DFT results

revPBE run on FeNbO₄ in Cmmm, #65, (100) facet, 13.0 Å film (remark: not the ground state) finished: density of states within about 0.2 eV of the Fermi energy = 0.367 states/eV per atom, spin polarization P close to the Fermi level = -66.81 %, maximum spin magnetic moment on a single atom = 3.818 Bohr magnetons
PBEsol run on SrAlSi in P-6m2, #187, (11-20) facet, 6.4 Å film (remark: doubtful) finished: workfunction = 3.66 eV
LDA run on ZrTiSe3Te in Pm, sheet, 2 layers (remark: doubtful) finished: density of states within about 0.2 eV of the Fermi energy = 0.260 states/eV per atom
PBE run on YSc₃InN₅ in I4mm, #107, (110) facet, 4.6 Å film finished: VBM depth below vacuum = 3.24 eV
MACE-MPA-0 (machine-learned potential) run on BiSb₃Se₅S in Pm, #6 (remark: doubtful: it includes the strain energy of another functional's geometry) finished: ΔH_mix relative to BiSb₃Se₆ (Cm) and BiSb₃S₆ (Cm) = 2.956 meV/atom
LDA run on In₂GaSeS₃ in P3m1, #156 finished: density of states within about 0.2 eV of the Fermi energy = 0.420 states/eV per atom
PBEsol run on LaCuOSe in P4/nmm, #129 finished: mean atomic volume = 17.4 Å3/atom [expt.: volume = 18.19 Å³/atom (diffraction)]
SevenNet-0 (machine-learned potential) run on Bi₂O₂Se in I4/mmm, #139, neutral selenium on the bismuth site (SeBi), 25-atom cell, from the pure elements finished: ΔE_f = 2.69 eV
PW91 run on tetragonal ZrO₂ (remark: doubtful: it includes the strain energy of another functional's geometry) finished: E_f = -3.50 eV/atom [expt.: ZrO2 (phase not stated): formation enthalpy = -1100.6 kJ/mol (298 K)]
PET-MAD-S 1.6 (machine-learned potential) run on Nb₂W₂S₃Se₅ in P3m1, #156, neutral selenium on the sulfur site (SeS) (site 3 of 3), 36-atom cell, from the pure elements (remark: doubtful: it includes the strain energy of another functional's geometry) finished: ΔE_f = 0.49 eV
HSE06@PBE run on ordered GaSe₀.₅S₀.₅ in P6₃mc, #186, sheet, 4 layers (remark: doubtful) finished: electron affinity (EA) = 4.45 eV
PBEsol run on ordered Ge₀.₅Si₂.₅N₄ in I-4, #82, carbon-for-nitrogen substitution (CN) (next to 1 Ge and 2 Si), 1 in 16 finished: total magnetization of the cell = 0.999 Bohr magnetons, maximum spin magnetic moment on a single atom = 0.348 Bohr magnetons